Experimentally, MgF2 (P42/mnm) has a = 4.623, c = 3.052 Å (rutile, single crystal, 298 K, single-crystal X-ray diffraction).
Task: estimate the OFR2 result for rutile MgF2 (P42/mnm).
Answer: cell length a 4.606 Å and cell length c 3.039 Å

In the lab, Fe2GeO4 (Fd-3m) shows a volume of 10.63 Å³/atom (diffraction).
Task: estimate the MS2 result for spinel Fe2GeO4.
Answer: cell volume per atom 9.5 Å³ per atom

Task: estimate the MS2 result for Tl4Ta2S11 (P-1).
Answer: cell length a 7.930 Å, cell parameter along the b axis 9.018 Å, cell length c 13.226 Å, lattice angle α 72.60 deg, β 89.24 deg and angle between the a and b axes 85.05 deg

In experiments on CaZnOS (P63mc), the band gap is 3.7 eV (experimental value quoted from Sambrook et al. 2007).
Task: estimate the r2SCAN's gap plus its shift to 300 K, by r2SCAN's harmonic phonons, and in part a learned potential's expansion of a structure that it relaxed and DFT didn't result for CaZnOS (P63mc) (geometry optimized with r2SCAN).
Answer: computed VBM–CBM gap 3.00 eV

As measured, K2Ti6O13 (C2/m) has a band gap of 3.5 eV (powder).
Q: What does PBE0 give for jeppeite (K2Ti6O13) (C2/m) (geometry optimized with r2SCAN)?
A: The computed direct band gap is 5.32 eV.

Q: What does r2SCAN0 give for Tl2Cu2SnS4 (Ibam) (geometry optimized with r2SCAN)?
A: The computed direct band gap is 2.39 eV.

Task: estimate the r2SCAN+rVV10 result for CrP4 (C2/c).
Answer: cohesive energy (Ec) 3.92 eV/atom

In the lab, NbO2 (I41/a) shows a static permittivity of 17.5 (low-temperature tetragonal, along c, 298 K, IR reflectance oscillator fit).
Q: What does PBEsol give for α-NbO2 (I41/a)?
A: The εs is 51.6.

When Cu2NiSn (Fm-3m) is measured, a = 5.92 Å (Cu2AlMn type (L21)).
Task: estimate the r2SCAN+D4 result for Cu2NiSn (Fm-3m).
Answer: cell length a 5.974 Å

In the lab, Li2ZnGe (F-43m) shows a = 6.123 Å (cubic, single crystal, 298 K, single-crystal X-ray diffraction).
Task: estimate the BLYP result for Li2ZnGe (F-43m).
Answer: cell length a 6.281 Å

In experiments on CoTiO3 (R-3), the electronic permittivity is 4.08 (ilmenite, single crystal, along c, 300 K, far-infrared reflectivity fit).
Q: What does r2SCAN+U with independent particles and HSE06's gap give for CoTiO3 (R-3) (lattice parameters and atomic positions from r2SCAN+U)?
A: The electronic contribution to the dielectric constant is 5.18.

As measured, ZnS (F-43m) has a longitudinal speed of sound of 5.31 km/s (sphalerite), a transverse speed of sound of 2.776 km/s (295 K, Voigt-Reuss-Hill average of measured elastic constants) and a Debye temperature of 315 K (cubic, 300 K).
Q: What does SCAN give for zinc-blende ZnS (F-43m)?
A: The sound velocity, longitudinal is 5.62 km/s, the transverse sound velocity is 2.96 km/s and the Debye temperature θD is 363 K.